Computed values

Crystal	Symmetry	Functional	Result	experiment
Pb5V3O12Cl	P63/m	r²SCAN+rVV10	volume 15.9 Å³ per atom	volume = 16.11 Å³/atom (diffraction)
rhombohedral Mn2FeRuO6	R3	r²SCAN+U	formation energy -1.68 eV per atom	-
AuTlAs	P21/c	r²SCAN+rVV10	density 10.91 g/cm³; cohesive energy 3.14 eV/atom; states at Fermi level 0.096 per eV per atom	-
rhombohedral PbSeBr6	R-3	HSE06 hybrid DFT	theoretical least direct gap 1.91 eV	-
tetragonal Mn2SnO6	P4_2/mnm	DFT (PBE)	largest atomic moment 2.33 μB; magnetisation 0.00 T; lead of parallel spins over the best other order -74 meV per magnetic atom	-
orthorhombic AgGe4P3	Amm2	r2SCAN meta-GGA	density 4.74 g/cm³; energy above competing phases 46 meV/atom; cohesive energy 3.56 eV/atom; states at Fermi level 0.117 per eV per atom	-
tetragonal SrPdGe3	I4mm	r2SCAN meta-GGA	net magnetic moment 0.00 μB per atom	-
Cu2NiSnS5	R3m	r2SCAN meta-GGA	net magnetic moment 0.00 μB per atom	-